When orthorhombic Ag₃Sn (uniaxial strain ∥ [001]: -0.8%) is calculated with PET-MAD-S 1.6 (machine-learned potential), the atomic volume is 19 Å³/atom. In experiments on unstrained Ag3Sn (Pmmn), the volume is 18.49 Å³/atom (diffraction). We ran r²SCAN on rutile TiO2 (P42/mnm) (+1.5% biaxial strain in the (001) plane) and found that its atomic volume is 11 Å³/atom. Experiment gives unstrained TiO2 (P42/mnm) a volume of 10.40 Å³/atom (diffraction).